DFT results

Task: estimate the HSE06@PBE result for Ge4SSe3 (space group Pm) (-1.6% biaxial strain in the (001) plane).
Answer: computed min. direct gap 1.291 eV

Q: What does r²SCAN give for rhombohedral LaLuScAlO$_6$ (space group R3, rhombohedral)?
A: The computed min. direct gap is 4.419 eV.

Q: What does HSE06 give for orthorhombic ZrTi$_3$O$_8$ (zirconium titanium oxide) (space group C222, orthorhombic) (+1.5% equibiaxial strain in (010))?
A: The computed min. direct gap is 3.537 eV.

Task: estimate the HSE06 result for tetragonal RbZn$_4$As$_3$ (rubidium zinc arsenide) (space group P4/mmm, tetragonal) (-1.6% [110] uniaxial strain).
Answer: computed min. direct gap 0.722 eV
In experiments on unstrained RbZn4As3 (P4/mmm), the band gap is 0.58 eV (polycrystal, Arrhenius fit of intrinsic resistivity above 595 K).

Task: estimate the PBEsol0 result for zinc-blende gallium phosphide (space group F$\bar{4}$3m, cubic).
Answer: computed min. direct gap 3.454 eV
Experiment gives it a smallest direct gap of 2.88 eV (0 K, optical absorption).

Task: estimate the r2SCAN+rVV10 result for monoclinic TaVO$_5$ (tantalum vanadium oxide) (space group P2/m, monoclinic) (same cell size and shape as TaNbO$_5$).
Answer: computed min. direct gap 0.953 eV

Q: What does GW (G0W0@LDA) give for hexagonal caesium sulfide (Cs$_2$S) (space group P6$_3$/mmc, hexagonal)?
A: The computed min. direct gap is 3.940 eV.

Q: What does PBE give for rhombohedral Cs$_4$InNbBr$_{12}$ (cesium indium niobium bromide) (space group R$\bar{3}$m, rhombohedral)?
A: The computed min. direct gap is 0.583 eV.